Computed values

Crystal; Symmetry; Case; Functional; Remark; Result; experiment
tantalum monophosphide; P-6m2; (0001)-plane biaxial strain: +2.4%; PBEsol; -; "N(E) within ~0.2 eV of EF 0.171 states/eV per atom; mean Fermi speed 4.136 10⁵ m/s; E_strain 16.61 meV atom⁻¹; mean biaxial stress (tension positive) 6.989 GPa"; -
Ta3Ti2C5; C2/m; +1.5% uniaxial strain along [010]; PBEsol; -; "N(E) within ~0.2 eV of EF 0.300 states/eV per atom; E_strain 4.525 meV atom⁻¹; σ (uniaxial, tension positive) 9.624 GPa"; -
W2NbC2N; P3m1; (0001)-plane biaxial strain: +1%; LDA; -; "N(E) within ~0.2 eV of EF 0.230 states/eV per atom; E_strain 5.299 meV atom⁻¹; mean biaxial stress (tension positive) 8.313 GPa"; -
AlCoAg2; P3m1; under 2.5 GPa pressure; LDA; -; "N(E) within ~0.2 eV of EF 0.702 states/eV per atom; mean Fermi speed 3.669 10⁵ m/s; spin polarisation in the vicinity of the Fermi level -38.64 %; largest atomic spin magnetic moment 1.048 Bohr magnetons"; -
perovskite-type Rh3YB; -; (110)-plane biaxial strain: +1.5%; r2SCAN; -; "N(E) within ~0.2 eV of EF 0.689 states/eV per atom; E_strain 6.575 meV atom⁻¹; mean biaxial stress (tension positive) 4.741 GPa"; -
Au5Ba; P6/mmm; uniaxial strain ∥ [1-100]: +4.5%; r2SCAN; doubtful: the k-mesh, or the interpolation on it, may be too coarse; N(E) within ~0.2 eV of EF 0.413 states/eV per atom; -
WTiN2; R-3m; -; r2SCAN; -; "N(E) within ~0.2 eV of EF 0.497 states/eV per atom; mean Fermi speed 6.180 10⁵ m/s"; -
IrCu3; Cmmm; at 8 GPa; LDA; -; "N(E) within ~0.2 eV of EF 0.514 states/eV per atom; mean Fermi speed 5.325 10⁵ m/s"; -
hexagonal tantalum disilicide; -; (11-20)-plane biaxial strain: -0.75%; PBEsol; -; "N(E) within ~0.2 eV of EF 0.331 states/eV per atom; E_strain 2.510 meV atom⁻¹; mean biaxial stress (tension positive) -3.803 GPa"; -
ordered Ta0.5Nb0.5Ru; P4/mmm; -; PBE; -; N(E) within ~0.2 eV of EF 0.861 states/eV per atom; -
NbTi2Hf2N5; Cm; uniaxial strain ∥ [001]: -1%; PBEsol; -; "N(E) within ~0.2 eV of EF 0.310 states/eV per atom; E_strain 1.731 meV atom⁻¹; σ (uniaxial, tension positive) -5.349 GPa"; -
Fe2Co3Pt3; P-4m2; -1.6% biaxial strain in the (001) plane; AM05; -; "N(E) within ~0.2 eV of EF 0.915 states/eV per atom; spin polarisation in the vicinity of the Fermi level -40.44 %; largest atomic spin magnetic moment 2.896 Bohr magnetons; E_strain 6.340 meV atom⁻¹; mean biaxial stress (tension positive) -5.199 GPa"; -
PbCuPF; P4/mmm; -; r2SCAN; -; "N(E) within ~0.2 eV of EF 0.193 states/eV per atom; mean Fermi speed 10.59 10⁵ m/s; G_Hill 32.08 GPa; E_Hill 83.02 GPa; elastic stiffness constant C11 83.57 GPa; elastic stiffness constant C12 34.68 GPa"; -
TiS2; P-3m1; -; GFN1-xTB (tight binding); doubtful: it relaxed to a cell whose proportions differ from the given one's by over 8%; "N(E) within ~0.2 eV of EF 0.361 states/eV per atom; mean Fermi speed 0.994 10⁵ m/s"; -
B2CTe; P3m1; -; LDA; -; "N(E) within ~0.2 eV of EF 0.168 states/eV per atom; mean Fermi speed 5.709 10⁵ m/s; G_Hill 46.65 GPa; E_Hill 117.5 GPa; elastic stiffness constant C11 308.8 GPa; elastic stiffness constant C12 33.90 GPa"; -
hcp Ni; P63/mmc; -1.6% uniaxial strain along [1-100]; LDA; -; "N(E) within ~0.2 eV of EF 1.943 states/eV per atom; spin polarisation in the vicinity of the Fermi level -82.89 %; largest atomic spin magnetic moment 0.675 Bohr magnetons; E_strain 2.460 meV atom⁻¹; σ (uniaxial, tension positive) -5.051 GPa"; unstrained Ni (Fm-3m): ordered moment = 0.6 μB (for Ni, reduced to saturation at 0 K)
manganese monotelluride; P63/mmc; sheared by +0.75% between the [0001] and [1-100] axes; LDA (VWN); doubtful; N(E) within ~0.2 eV of EF 0.464 states/eV per atom; -
BaPbRu2O6; I-42m; -; PBE; -; "N(E) within ~0.2 eV of EF 0.444 states/eV per atom; spin polarisation in the vicinity of the Fermi level -24.53 %; largest atomic spin magnetic moment 1.290 Bohr magnetons"; -
NiPtCoFe; Pmmm; -; PBEsol; -; "N(E) within ~0.2 eV of EF 0.728 states/eV per atom; mean Fermi speed 3.646 10⁵ m/s; spin polarisation in the vicinity of the Fermi level -41.87 %; largest atomic spin magnetic moment 2.833 Bohr magnetons"; -
Fe3Co3Mg2C2; P4mm; +1% uniaxial strain along [110]; BLYP; -; "N(E) within ~0.2 eV of EF 0.684 states/eV per atom; spin polarisation in the vicinity of the Fermi level -70.37 %; largest atomic spin magnetic moment 1.371 Bohr magnetons"; -
Ta3CN2; Amm2; +1.5% equibiaxial strain in (010), other strain components zero; PBE; doubtful: the average over energy may be far from the value at the Fermi level itself, and can even change the other way; N(E) within ~0.2 eV of EF 0.221 states/eV per atom; -
AlNbC2; P4/mmm; -; PBE; -; "N(E) within ~0.2 eV of EF 0.245 states/eV per atom; mean Fermi speed 4.748 10⁵ m/s; G_Hill 156.4 GPa; E_Hill 388.3 GPa; elastic stiffness constant C11 485.4 GPa; elastic stiffness constant C12 153.3 GPa"; -
columbium carbide; P-6m2; -; PBEsol; -; N(E) within ~0.2 eV of EF 0.803 states/eV per atom; -
Ti2CrMn; Fm-3m; -; LDA; -; "N(E) within ~0.2 eV of EF 1.591 states/eV per atom; mean Fermi speed 3.398 10⁵ m/s; G_Hill 36.71 GPa; E_Hill 103.7 GPa; elastic stiffness constant C11 297.6 GPa; elastic stiffness constant C12 148.0 GPa"; -